PtCo<sub>2</sub>PdNi<sub>4</sub> (Pmmm), -0.5% uniaxial strain along [100] by r2SCAN (remark: doubtful: the cells may be in different spin or electronic states, so their differences needn't come from the stated change) => magnetic moment 1.0 μ_B/atom
Rh<sub>3</sub>Zn<sub>2</sub>Sb (P-3m1) by r2SCAN-L => D(E) averaged from about 0.2 eV below to about 0.2 eV above E<sub>F</sub> 0.579 states/eV per atom
Mg<sub>5</sub>ZrTa<sub>3</sub> (C2/c) by HSE06 => D(E) averaged from about 0.4 eV below to about 0.4 eV above E<sub>F</sub> 0.418 states/eV per atom
VCo (Pm-3m), -1.5% uniaxial strain along [111] by HSE06 => computed band gap 0.0 eV
NiPtBi<sub>3</sub> (P2<sub>1</sub>/m), +1.5% uniaxial strain along [001], other dimensions held by r2SCAN => average nearest-neighbor distance 2.741 Å, smallest first-neighbour distance of nickel 2.587 Å, distance from nickel to the furthest atom in its first coordination sphere 2.872 Å
C<sub>4</sub>H<sub>6</sub>N<sub>2</sub>O<sub>4</sub> (P-1), at 3 GPa by r2SCAN+D3(BJ) => lattice parameter along the a axis 5.225 Å, lattice constant b 6.843 Å, cell parameter along the c axis 7.795 Å, ρ 1.960 g/cm3, average nearest-neighbor distance 1.130 Å, smallest first-neighbour distance of carbon 1.082 Å [experiment: C4H6N2O4 (P-1): a = 5.503, b = 7.058, c = 8.272 Å (single crystal, 150 K, single-crystal X-ray diffraction, on the paper's own axes)]
Ca<sub>2</sub>Nb<sub>2</sub>SnGe (Cmcm), +1% uniaxial strain along [010] by LDA => D(E) averaged from about 0.4 eV below to about 0.4 eV above E<sub>F</sub> 0.653 states/eV per atom
GaAlAs<sub>2</sub> (P3m1) by GFN1-xTB (tight binding) => cell volume per atom 23 Å3/atom
ZnSnSCl2 (Cmcm), -0.8% uniaxial strain along [001] by r2SCAN+rVV10 => distance from tin to the furthest atom in its first coordination sphere 2.835 Å, average transverse strain 0.307 %
CsNaZnS<sub>2</sub> (C2/c) by r2SCAN+D3(BJ) => computed band gap 3.1 eV
Co<sub>6</sub>NiGe<sub>4</sub> (P3m1) by PBEsol => heat of formation -0.2 eV per atom
Ge<sub>2</sub>Si<sub>5</sub>C<sub>5</sub>Sn<sub>2</sub> (R3m) by PBEsol => cell volume per atom 15 Å3/atom
FeCoSi (P6<sub>3</sub>/mmc) by MACE-MPA-0 (machine-learned potential) (remark: without LO-TO splitting) => highest optical phonon frequency at Γ 365 cm-1
Hf<sub>6</sub>PtAl<sub>2</sub> (P-62m), +0.8% uniaxial strain along [1-100] by PBEsol => D(E) averaged from about 0.2 eV below to about 0.2 eV above E<sub>F</sub> 0.866 states/eV per atom, total energy per atom referenced to zero strain 0.589 meV/atom, tension-positive uniaxial stress 1.276 GPa
Cs<sub>2</sub>ZnClI<sub>3</sub> (Immm) by PBEsol => computed minimum direct energy gap 1.955 eV
NbRu<sub>2</sub>Al (Pm-3m) by MGGAC => D(E) averaged from about 0.4 eV below to about 0.4 eV above E<sub>F</sub> 0.296 states/eV per atom